Task: estimate the HSEsol result for BaHgO2 [P-31m].
Answer: theoretical direct band gap 3.29 eV, density 7.40 g/cm3 and energy relative to the most stable decomposition products 70 meV atom⁻¹

Q: What does DFT-HSE06 give for Na3Al3Sb4 [I-43d]?
A: The theoretical direct band gap is 1.15 eV.

Q: What does DFT-HSE06 give for CuBS2 [C222]?
A: The theoretical direct band gap is 2.90 eV.
In experiments on CuBS2 (I-42d), the band gap is 3.61 eV (powder, UV-Vis diffuse reflectance).

Task: estimate the DFT-PBE result for CsCu3TiS4 [Pma2].
Answer: theoretical direct band gap 1.59 eV

Task: estimate the HSEsol result for Hf3Te2S2Cl4 [P2].
Answer: theoretical direct band gap 0.73 eV, density 5.29 g/cm3 and energy relative to the most stable decomposition products 37 meV atom⁻¹

Q: What does DFT-HSE06 give for Rb5AuSn4 [P-1]?
A: The theoretical direct band gap is 1.34 eV.

Q: What does DFT-HSE06 give for HfCuSbO [P4/nmm]?
A: The theoretical direct band gap is 0.95 eV, the density is 9.81 g/cm3 and the energy relative to the most stable decomposition products is 146 meV atom⁻¹.

Q: What does HSEsol give for Li5InTe4 [I-4]?
A: The theoretical direct band gap is 2.69 eV, the density is 4.15 g/cm3 and the energy relative to the most stable decomposition products is 65 meV atom⁻¹.

Task: estimate the HSE06+D3 result for ZnGa2Se4 [Fd-3m].
Answer: theoretical direct band gap 1.68 eV and density 5.87 g/cm3
When ZnGa2Se4 (defective stannite, I-42m) is measured, the band gap is 2.32 eV (single crystal, 298 K, optical absorption). When ZnGa2Se4 (tetragonal) is measured, the density is 5.13 g/cm³ (directly measured).

Task: estimate the HSEsol result for CuGaGeS4 [I-4].
Answer: theoretical direct band gap 2.97 eV, density 3.97 g/cm3 and energy relative to the most stable decomposition products 3 meV atom⁻¹
As measured, CuGaGeS4 (tetragonal) has a density of 3.88 g/cm³ (calculated from lattice parameters, X-ray).

Q: What does r2SCAN+U give for Ba5Mn3As2F10 [P4mm]?
A: The theoretical direct band gap is 1.65 eV.

Q: What does DFT-HSE06 give for RbTaSe3 [Cmc21]?
A: The theoretical direct band gap is 0.19 eV.

Task: estimate the DFT-HSE06 result for GaAlTe2 [Pna21].
Answer: theoretical direct band gap 1.76 eV

Task: estimate the DFT-HSE06 result for PtTe2I6 [P-1].
Answer: theoretical direct band gap 1.36 eV

Q: What does DFT-HSE06 give for NdAgSe2 [P-421m] (remark: 4f levels left out)?
A: The theoretical direct band gap is 1.79 eV.

Task: estimate the DFT-HSE06 result for SrCdSbH [P63mc].
Answer: theoretical direct band gap 1.56 eV

Q: What does DFT-HSE06 give for chalcopyrite CdSiAs2 [I-42d]?
A: The theoretical direct band gap is 1.51 eV.
When CdSiAs2 (I-42d) is measured, the band gap is 1.55 eV (chalcopyrite).

Task: estimate the r2SCAN+rVV10 result for Ba2Cu4O5Br2 [I4/m].
Answer: theoretical direct band gap 1.06 eV

Q: What does DFT-HSE06 give for KSrBiF6 [Imm2]?
A: The theoretical direct band gap is 6.82 eV, the density is 5.01 g/cm3 and the energy relative to the most stable decomposition products is 4 meV atom⁻¹.

Task: estimate the DFT-PBE result for NdTeCl [Pnma] (remark: 4f levels left out).
Answer: theoretical direct band gap 0.82 eV

Q: What does DFT-HSE06 give for RbAg4Cl5 [I-4]?
A: The theoretical direct band gap is 3.17 eV, the density is 3.76 g/cm3 and the energy relative to the most stable decomposition products is 18 meV atom⁻¹.

Task: estimate the HSEsol result for Rb2NaSbBr6 [Fm-3m].
Answer: theoretical direct band gap 3.36 eV and density 3.77 g/cm3

Q: What does DFT-HSE06 give for GeI4 [I-43m]?
A: The theoretical direct band gap is 2.16 eV.

Q: What does DFT-PBE give for LuB3O6 [Cc]?
A: The theoretical direct band gap is 5.60 eV.

Task: estimate the DFT-HSE06 result for Ba3Ir(CN)3 [R-3c].
Answer: theoretical direct band gap 0.46 eV

Task: estimate the r2SCAN+rVV10 result for Bi2O3 [Iba2].
Answer: theoretical direct band gap 2.67 eV
As measured, Bi2O3 (β, tetragonal, P-421c) has a band gap of 2.58 eV.

Q: What does r2SCAN+U give for Li2CrV3O8 [C2/m]?
A: The theoretical direct band gap is 0.30 eV.

Q: What does DFT-HSE06 give for Ba3WO6 [P21/c]?
A: The theoretical direct band gap is 4.40 eV.

Task: estimate the DFT-HSE06 result for LiCdAlF6 [R-3].
Answer: theoretical direct band gap 7.23 eV

Q: What does DFT-HSE06 give for KPd2Te3 [R-3m]?
A: The theoretical direct band gap is 0.54 eV.

Q: What does DFT-HSE06 give for PdBr2 [C2/c]?
A: The theoretical direct band gap is 2.32 eV.

Task: estimate the HSEsol result for HgAl2S4 [I-4].
Answer: theoretical direct band gap 3.27 eV, density 4.12 g/cm3 and energy relative to the most stable decomposition products 25 meV atom⁻¹
In experiments on it, the density is 4.11 g/cm³ (tetragonal, chalcopyrite type, X-ray density).